Task: estimate the PBE result for rhombohedral PbZrO3 (R3c).
Answer: average volume per atom 15 Å³/atom
In experiments on PbZrO3 (Pbam), the volume is 14.27 Å³/atom (100 K, diffraction).

Task: estimate the PET-MAD, harmonic (on a structure that the potential relaxed and DFT didn't) result for tetragonal SiAs2S5 (P-42_1m).
Answer: wavenumber of the lowest-lying q = 0 optical phonon computed with an ML potential (negative for an unstable mode) -57 cm-1, highest Γ-point phonon frequency without LO-TO splitting (machine-learning potential) 594 cm-1, minimum phonon frequency over cell-doubling q-points with a machine-learned interatomic potential (negative values denote imaginary frequencies) -59 cm-1, most negative phonon frequency (MLIP, 0 if no imaginary modes) -59 cm-1 and phonon ω_max (MLIP) 604 cm-1